DFT results

CuSnO2, atomically thin sheet, both in-plane lattice constants changed by +0.75% | GGA-PBEsol (remark: doubtful) | electronic DOS in a window of about ±0.2 eV centered on the Fermi energy 0.282 states/eV per atom
Mn2S3 [#167] | GGA-PBEsol | electronic DOS in a window of about ±0.2 eV centered on the Fermi energy 0.559 states/eV per atom | largest on-site spin moment 2.067 μ_B
Ag3Sb [Pmm2], -2% uniaxial strain along [001] | r²SCAN | electronic DOS in a window of about ±0.2 eV centered on the Fermi energy 0.282 states/eV per atom | mean Fermi velocity ⟨v_F⟩ 9.444 10⁵ m/s | strain energy E_s 1.133 meV/atom | uniaxial stress (+ tensile, − compressive) -0.855 GPa
FeNiB2 [Amm2] | DFT-LDA | electronic DOS in a window of about ±0.2 eV centered on the Fermi energy 0.441 states/eV per atom | mean Fermi velocity ⟨v_F⟩ 3.136 10⁵ m/s | spin polarization near the Fermi level 6.14 % | largest on-site spin moment 1.074 μ_B
Hf2Ti2CN [#6] | GGA-PBE | electronic DOS in a window of about ±0.2 eV centered on the Fermi energy 0.561 states/eV per atom
NbWTe4, atomically thin sheet | r²SCAN | electronic DOS in a window of about ±0.2 eV centered on the Fermi energy 0.570 states/eV per atom
SrHgF3 [#161] | r²SCAN | electronic DOS in a window of about ±0.2 eV centered on the Fermi energy 0.371 states/eV per atom
CoPtCu2 [#47] | MS2 | electronic DOS in a window of about ±0.2 eV centered on the Fermi energy 0.400 states/eV per atom | mean Fermi velocity ⟨v_F⟩ 5.390 10⁵ m/s | spin polarization near the Fermi level -32.42 % | largest on-site spin moment 1.984 μ_B
NaLiTe2 [P63/mmc] | GGA-PBEsol (remark: doubtful) | electronic DOS in a window of about ±0.2 eV centered on the Fermi energy 0.061 states/eV per atom
L10 NiFe | WC | electronic DOS in a window of about ±0.2 eV centered on the Fermi energy 0.647 states/eV per atom | mean Fermi velocity ⟨v_F⟩ 4.544 10⁵ m/s | spin polarization near the Fermi level -28.05 % | largest on-site spin moment 2.515 μ_B; vs experimental value: NiFe (alloy, Fm-3m): ordered moment = 2.6 μB (for Fe, neutron diffuse scattering)
LaAs [#194], at a pressure of 1 GPa | DFT-LDA (remark: doubtful) | electronic DOS in a window of about ±0.2 eV centered on the Fermi energy 0.128 states/eV per atom
MnAuAl4 [#97] | DFT-LDA | electronic DOS in a window of about ±0.2 eV centered on the Fermi energy 0.466 states/eV per atom | spin polarization near the Fermi level 10.75 % | largest on-site spin moment 1.848 μ_B
AuSbO2 [R-3m] | GGA-PBEsol (remark: doubtful) | electronic DOS in a window of about ±0.2 eV centered on the Fermi energy 0.078 states/eV per atom
RhAl3 [#221], uniaxial strain ∥ [111]: +1% | rev-vdW-DF2 | electronic DOS in a window of about ±0.2 eV centered on the Fermi energy 0.317 states/eV per atom | mean Fermi velocity ⟨v_F⟩ 6.289 10⁵ m/s | strain energy E_s 0.501 meV/atom | uniaxial stress (+ tensile, − compressive) 1.085 GPa
MgSiSb2 [#156] | GGA-PBEsol | electronic DOS in a window of about ±0.2 eV centered on the Fermi energy 0.443 states/eV per atom | mean Fermi velocity ⟨v_F⟩ 3.581 10⁵ m/s
TiPtCuAl3 [#38] | r²SCAN | electronic DOS in a window of about ±0.2 eV centered on the Fermi energy 0.426 states/eV per atom
PtNi3SiGe3 [Pm], +1.6% biaxial strain in the (001) plane | MS2 | electronic DOS in a window of about ±0.2 eV centered on the Fermi energy 0.281 states/eV per atom
HfAg5Sn2 [#25], +2% biaxial strain parallel to (100), zero out-of-plane strain | r²SCAN | electronic DOS in a window of about ±0.2 eV centered on the Fermi energy 0.369 states/eV per atom | strain energy E_s 9.040 meV/atom | mean in-plane stress (negative in compression) 3.581 GPa
CoPd2NiGe4 [#6] | r²SCAN+rVV10 | electronic DOS in a window of about ±0.2 eV centered on the Fermi energy 0.299 states/eV per atom
PdPb2 [#140], uniaxial strain ∥ [001]: -3% | r²SCAN | electronic DOS in a window of about ±0.2 eV centered on the Fermi energy 0.487 states/eV per atom
Heusler Ni2MgSn | r²SCAN | electronic DOS in a window of about ±0.2 eV centered on the Fermi energy 0.502 states/eV per atom | mean Fermi velocity ⟨v_F⟩ 6.516 10⁵ m/s
WP [#187], at a pressure of 10 GPa | WC | electronic DOS in a window of about ±0.2 eV centered on the Fermi energy 0.362 states/eV per atom | mean Fermi velocity ⟨v_F⟩ 7.131 10⁵ m/s
Pb2GaVO6 [P4/mmm], at 4 GPa | GGA-PBE | electronic DOS in a window of about ±0.2 eV centered on the Fermi energy 0.049 states/eV per atom
Sn2PbSi [#160] | rev-vdW-DF2 | electronic DOS in a window of about ±0.2 eV centered on the Fermi energy 0.178 states/eV per atom | mean Fermi velocity ⟨v_F⟩ 6.020 10⁵ m/s
NbC [#225], constrained to the HfC lattice | GGA-PBEsol | electronic DOS in a window of about ±0.2 eV centered on the Fermi energy 0.411 states/eV per atom | mean Fermi velocity ⟨v_F⟩ 7.393 10⁵ m/s | G_VRH 167.2 GPa | Hill Young's modulus E_H 398.4 GPa | C11 466.5 GPa | C12 89.06 GPa; vs experimental value: unstrained NbC (Fm-3m): Young's modulus = 580 GPa; unstrained NbC (cubic, Fm-3m): shear modulus = 200 GPa (293 K); unstrained NbC (rock salt, Fm-3m): C11 = 620 GPa (single crystal), C12 = 200 GPa (single crystal)
FeIrPt2 [#225] | DFT-LDA | electronic DOS in a window of about ±0.2 eV centered on the Fermi energy 1.260 states/eV per atom | mean Fermi velocity ⟨v_F⟩ 2.879 10⁵ m/s | spin polarization near the Fermi level -9.22 % | largest on-site spin moment 2.848 μ_B
PbCuTe2 [#123] | GGA-PBE (remark: doubtful) | electronic DOS in a window of about ±0.2 eV centered on the Fermi energy 0.626 states/eV per atom | mean Fermi velocity ⟨v_F⟩ 5.237 10⁵ m/s
ordered Sn0.5Ge0.5 [#186] | DFT-LDA | electronic DOS in a window of about ±0.2 eV centered on the Fermi energy 0.044 states/eV per atom | ΔE (vs. P3m1 phase) -35.38 meV/atom
TaNb2P3 [#8] | DFT-LDA | electronic DOS in a window of about ±0.2 eV centered on the Fermi energy 0.220 states/eV per atom
fcc Ru | GGA-PBE | electronic DOS in a window of about ±0.2 eV centered on the Fermi energy 1.057 states/eV per atom | mean Fermi velocity ⟨v_F⟩ 6.909 10⁵ m/s
hexagonal MoP | GGA-PBEsol | electronic DOS in a window of about ±0.2 eV centered on the Fermi energy 0.406 states/eV per atom | mean Fermi velocity ⟨v_F⟩ 6.020 10⁵ m/s
ordered PtPdGe0.5Si1.5 [#6] | optB86b-vdW | electronic DOS in a window of about ±0.2 eV centered on the Fermi energy 0.246 states/eV per atom